Computed values

At the PBE+D3(BJ) level, WReS2Te2 (space group P-6m2) shows a formation energy per atom of -0.33 eV/atom.
According to DFT (PBEsol), MgSnO3 (space group R32) has a calculated minimum direct band gap of 2.354 eV.
At the PBE+D3(BJ) level, SnSSe (space group Cm) (-1% isotropic strain within the (001) plane) shows an average volume per atom of 23.8 Å^3/atom.
According to DFT (PBE), MgCdW2O6 (space group R3) has a formation energy per atom of -1.72 eV/atom.
According to DFT (PBEsol), a freestanding sheet of molybdenum(VI) oxide (+1.5% equibiaxial in-plane strain) has a ⟨dNN⟩ of 1.764 Å, a thickness between the outermost atoms of 6.174 Å, a distance from molybdenum to the closest atom in its first coordination shell of 1.673 Å and a distance from molybdenum to the furthest atom in its first coordination sphere of 2.176 Å.
According to PET-MAD-S 1.6 (machine-learned potential), silver indium telluride (space group P-4m2) has an average volume per atom of 34.0 Å^3/atom. As measured, AgInTe2 (I-42d) has a volume of 33.02 Å³/atom (diffraction).
At the DFT (PBEsol) level, InGaAlP3 (space group P3m1) (+2% isotropic strain within the (0001) plane) shows a strain perpendicular to the (0001) plane of -1.034 %.
According to PBE+D3(BJ), a freestanding sheet of ordered Sn0.5Ge0.5O2 has a CBM depth below vacuum of 6.14 eV.
According to mBJ, ordered AlP0.5As0.5 (space group R3m) has an electron band mass of 0.37 m₀.
According to r2SCAN meta-GGA, In2GaAlO4 (space group P-3m1) has a calculated Eg of 0.00 eV.
At the HSE06 hybrid DFT level, NiNaF3 (space group Pm-3m) (constrained to the NiHgF3 lattice) shows a highest spin moment of any atom of 1.822 μ_B. Experiment gives unstrained NiNaF3 (perovskite, Pnma) an ordered moment of 2.2 μB (for Ni, neutron diffraction).
According to GFN1-xTB (tight binding), InGa2Al2As5 (space group I-4m2) (+2% biaxial strain in the (001) plane) has a strain-induced change in total energy of 3.543 meV atom⁻¹ and a direction-averaged in-plane stress σip (positive for tension) of 1.167 GPa.
According to MACE-MPA-0 (machine-learned potential), HfNb2MoN4 (space group P2/m) (+3% isotropic strain within the (001) plane) has an average volume per atom of 11.4 Å^3/atom.
At the r2SCAN+D3(BJ) level, Mo2SSe2Te (space group Cm) (+1.2% uniaxial deformation along [001]) shows a cell length a of 26.90 Å, a lattice parameter b of 3.313 Å, a c of 5.818 Å, a density of 6.686 g cm⁻³, a ⟨dNN⟩ of 2.522 Å and a distance from tellurium to the closest atom in its first coordination shell of 2.693 Å.
At the PBE+SOC level, a freestanding sheet of TiSTe (+2% equibiaxial in-plane strain) shows a calculated Eg of 0.00 eV.
At the r2SCAN meta-GGA level, AlB2-type holmium diboride (+2% equibiaxial strain in (0001), other strain components zero) shows a mean magnitude of the group velocity on the Fermi surface of 5.783 10⁵ m/s, a highest spin moment of any atom of 3.966 μ_B, a strain-induced change in total energy of 12.23 meV atom⁻¹ and a direction-averaged in-plane stress σip (positive for tension) of 8.035 GPa.
At the DFT (PBEsol) level, ZrHfN2 (space group P4/mmm) shows a formation energy per atom of -1.93 eV/atom.
According to optB88-vdW, Lu (space group P63/mmc) (+3% biaxial strain in the (0001) plane) has an average volume per atom of 29.2 Å^3/atom. Experimentally, unstrained Lu (P63/mmc) has a volume of 29.69 Å³/atom (diffraction).
According to SevenNet-0 (machine-learned potential), Ta2NbC3 (space group Amm2) has a G_Hill of 108.8 GPa, a Hill-averaged Young's modulus of 287.1 GPa, a VRH Poisson's ratio of 0.319, a longitudinal wave speed cL in a polycrystal of 5.945 km/s, a transverse wave speed cT in a polycrystalline solid of 3.063 km/s and a θD from the mean sound velocity of 449.6 K.
At the r2SCAN meta-GGA level, Sc3Al2N5 (space group C2/m) (-1.5% biaxial strain in the (100) plane) shows a distance from nitrogen to the furthest atom in its first coordination sphere of 2.295 Å and a strain perpendicular to the (100) plane of 0.742 %.
According to optB88-vdW, CrMn3O8 (space group C2/m) (-1.6% uniaxial deformation along [001]) has a total magnetic moment per atom of 0.09 Bohr magnetons per atom.
According to GLLB-SC, Zr3SiO8 (space group P-43m) (+2.4% uniaxial deformation along [110]) has an electron band mass of 2.88 m₀.
According to MACE-MPA-0 (machine-learned potential), Cu4Zn4AsP3 (space group P-43m) has an average volume per atom of 15.8 Å^3/atom.
According to GFN1-xTB (tight binding), SiGe (space group P3m1) (+1.5% uniaxial strain along [0001], other dimensions held) has a strain-induced change in total energy of 2.390 meV atom⁻¹ and a uniaxial stress σ (positive in tension) of 2.155 GPa.